First-principles data

Q: What does DFT-PBE give for SnSiGe2 in P-4m2 (-1% (001) biaxial strain)?
A: The E_strained − E_unstrained is 1.774 meV per atom and the average in-plane stress (tensile positive) is -1.077 GPa.

Q: What does PET-OMat-S (machine-learned potential) give for YAlN2 in I4_1/amd?
A: The formation energy from the elements is -1.27 eV atom⁻¹.

In experiments on SrRuO3 (Pnma), the ordered moment is 1.4 μB (for Ru, neutron powder diffraction).
Q: What does rVV10 give for tetragonal SRO in I4/mcm?
A: The density of electronic states g(E) within roughly 0.2 eV on either side of the Fermi level is 0.389 states/eV per atom, the spin polarisation near the Fermi level is -36.98 % and the largest single-site spin moment (m_max) is 1.332 Bohr magnetons.

Q: What does DFT-r2SCAN give for Pr2TiAlO6 in R-3?
A: The largest single-site spin moment (m_max) is 2.141 Bohr magnetons.